First-principles data

compound  symmetry  case  method  remark  result  experiment
PtTa  P4/mmm  -  r²SCAN-L  -  ΔEf -0.6 eV/atom  -
InYCO  P63mc  -  MACE-MPA-0+D3(BJ) (machine-learned potential)  -  V/N 16 Å3/atom  -
alpha-beryllium sulfate  -  at 4.5 GPa  PBE0@PBE  -  calculated minimum direct energy gap 10.65 eV  -
iridium oxide  P42/mnm  uniaxial [100] strain of -1%  PET-OMAD-S (machine-learned potential)  without LO-TO splitting  top zone-centre optical mode 772 cm⁻¹  unstrained IrO2 (rutile, P42/mnm): highest zone-centre phonon 752 cm⁻¹ (Raman scattering)
ScGdO2  R-3m  at 4 GPa  SCAN+rVV10  -  highest spin moment of any atom 6.837 Bohr magnetons  -
TaSrF7  P21/m  -  DFT-PBEsol  -  static dielectric constant κ 9  -
Pt3Ag2La  Cmmm  -  BEEF-vdW  -  density of states within about 0.2 eV of the Fermi energy 0.382 states/eV per atom  -
ordered Ge0.25Si0.75  P-4m2  -  WC  -  calculated VBM–CBM gap 0.3 eV  -
CuPd3Pt2  P4/mmm  -  DFT-PBEsol  -  density of states within about 0.4 eV of the Fermi energy 1.342 states/eV per atom  -
Ba2KSbO5  Immm  fixed KBa2BiO5 cell  GW (G0W0@HSE06)  -  calculated minimum direct energy gap 4.395 eV  -
CoLaGe3  I4mm  -  DFT (LDA)  -  density of states within about 0.2 eV of the Fermi energy 0.357 states/eV per atom  -
TiTa2Al4  I4/mmm  -  r²SCAN+SOC  -  ΔEf -0.3 eV/atom  -
AlFe4VSi2  R-3m  (10-10)-plane biaxial strain: -0.75%  DFT-HSE06  without LO-TO splitting  top zone-centre optical mode 416 cm⁻¹  -
GaZnCoAg  F-43m  fixed IrCoZnGa cell  DFT-HSE06  -  density of states within about 0.2 eV of the Fermi energy 0.176 states/eV per atom; spin polarization near EF -4.29 %; highest spin moment of any atom 1.748 Bohr magnetons  -
V2Ta4C3  P3m1  -  PET-OMAD-S (machine-learned potential)  without LO-TO splitting  top zone-centre optical mode 677 cm⁻¹  -
VGe  P213  -  DFT-HSE06  -  ΔEf -0.3 eV/atom  -